Simulation summary

compound, space group, system, functional, remark, result, experiment
CsLuF4, C222_1, -, r2SCAN meta-GGA, -, crystallographic density Dx 6.08 g/cm³; cohesive energy per atom 5.32 eV per atom, -
BaBiO2I, C2/m, -, HSE06 hybrid DFT, -, theoretical minimum direct band gap 4.35 eV, -
IrTeI, Pmmn, -, r²SCAN+D4, -, net magnetic moment μ 0.00 μ_B/atom, -
MnBr2, Cmcm, -, r²SCAN+U+rVV10, -, theoretical minimum direct band gap 3.28 eV, "MnBr2 (P-3m1): band gap = 5.1 eV (film, 2 layers, 1.7 K, scanning tunnelling spectroscopy)"
Co(BF4)F, C2/c, "double counting: following, kelvin: 600", PBEsol+DMFT at 600 K, -, magnetic-ion contribution to the states at the poorer edge of the DMFT gap (0 if there is no gap or a wide band sets it) 92 %; average long-lived magnetic moment of the Co atoms from DMFT 2.9 Bohr magnetons, -
ThMn2Ga2, I4/mmm, -, r2SCAN meta-GGA, -, crystallographic density Dx 8.32 g/cm³; decomposition energy ΔEd (compound minus competing phases) -29 meV/atom; cohesive energy per atom 4.09 eV per atom; DOS(EF) 0.42 per eV per atom, -
KBe2F5, P31m, -, HSE06 hybrid DFT, -, theoretical band-gap energy 9.31 eV, -
CrICl, C2/c, -, r²SCAN+U, -, largest local moment 3.49 Bohr magnetons; μ_0M_s 0.00 T; magnetic energy difference ΔE = E_other − EFM (lowest-energy other order) -6 meV per magnetic atom, -
FeNbTe2, Pmna, -, r²SCAN+rVV10, -, heat of formation -0.35 eV per atom, -
rhombohedral PbZrO3, R3c, -, HSE06 hybrid DFT, -, theoretical minimum direct band gap 4.00 eV, -
La2MnPdO6, P2_1/c, -, r²SCAN+U, -, crystallographic density Dx 7.02 g/cm³; decomposition energy ΔEd (compound minus competing phases) 49 meV/atom, -
jimboite (Mn3(BO3)2), -, -, HSE06 hybrid DFT, -, largest local moment 4.26 Bohr magnetons; μ_0M_s 0.00 T; magnetic energy difference ΔE = E_other − EFM (lowest-energy other order) -26 meV per magnetic atom, -
YScNb2N4, P-3m1, -, r2SCAN meta-GGA, -, heat of formation -1.75 eV per atom, -
MgPtAu4, Cmmm, -, r2SCAN meta-GGA, -, modulus of rigidity (G) 37 GPa; tensile modulus 104 GPa, -
Fe2O3, C2/m, -, HSE06 hybrid DFT, -, net magnetic moment μ 0.00 μ_B/atom, Fe2O3 (γ): saturation moment per atom = 0.48 μB (0 K)
Ba2ZnTeO6, Fm-3m, -, r2SCAN meta-GGA, -, net magnetic moment μ 0.00 μ_B/atom, -
PbSnO3, Pnma, -, r2SCAN meta-GGA, -, cell volume per atom 14.8 Å³ per atom, PbSnO3 (Fd-3m): volume = 15.39 Å³/atom (diffraction)
BaCaMn2O6, C222_1, -, r²SCAN+U, -, largest local moment 2.55 Bohr magnetons; μ_0M_s 0.00 T; magnetic energy difference ΔE = E_other − EFM (lowest-energy other order) -38 meV per magnetic atom, -
FeBe, P63/mmc, -, GGA-PBE, -, largest local moment 2.00 Bohr magnetons; μ_0M_s 0.99 T; magnitude of the spin polarization at the Fermi level 1 %; magnetic energy difference ΔE = E_other − EFM (lowest-energy other order) 13 meV per magnetic atom, -
Sr2Cd2P2Te, R-3m, -, r2SCAN meta-GGA, -, electronic dielectric permittivity εel (r2SCAN meta-GGA) 8.19, -
Li2GeVO5, P4/nmm, -, r²SCAN+U, the magnetic order is undecided, largest local moment 0.71 Bohr magnetons; μ_0M_s 0.00 T; magnetic energy difference ΔE = E_other − EFM (lowest-energy other order) 0.0 meV per magnetic atom, -
BeF2, Immm, -, r2SCAN meta-GGA, -, heat of formation -3.44 eV per atom, "BeF2 (phase not stated): formation enthalpy = -1051.9 kJ/mol, or -3.6341 eV/atom (298 K)"
LiPt2O3(OH)3, Cm, -, r²SCAN+D4, -, cell volume per atom 9.2 Å³ per atom, -
MnCrO2(OH)2, Fdd2, -, r²SCAN+U, -, maximum altermagnetic splitting ΔE_max 0.24 eV; mean altermagnetic band splitting 0.033 eV; energy by which the lowest altermagnetic ordering is favored over its best non-AM competitor 1.4 meV per magnetic atom, -